Computed values

formula	symmetry	functional	remark	result	experiment
monoclinic CrBrCl2	C2/m	r2SCAN+rVV10	-	energy of formation -1.4 eV per atom	-
bytízite (Cu3SbSe3)	-	HSE06	-	calculated band gap 1.3 eV	band gap 0.95 eV (powder, 295 K, optical absorption edge)
hexagonal Mo4SiP3	P-6m2	r²SCAN	-	volume 15 Å³ per atom	-
hexagonal Ni2Ge	P-62m	r²SCAN	-	energy of formation -0.3 eV per atom	Ni2Ge (Pnma): formation enthalpy -110.1 kJ/mol
tetragonal Al3Os4Ta5Li4	I-42m	PBE	-	density 12.21 g/cm³; energy above competing phases 6 meV/atom; cohesive energy 6.03 eV/atom; states at Fermi level 0.62 per eV per atom	-
tetragonal Mo2Sm2O7	I4_1/a	r2SCAN+U	4f moments left out	largest atomic moment 1.16 μB; magnetisation 0.33 T; lead of parallel spins over the best other order 21 meV per magnetic atom	-
Cs2BeCrBr6	P21/m	r2SCAN+rVV10	-	calculated band gap 1.1 eV	-
monoclinic InK3F6	P2_1/c	HSE06	-	calculated band gap 7.7 eV	-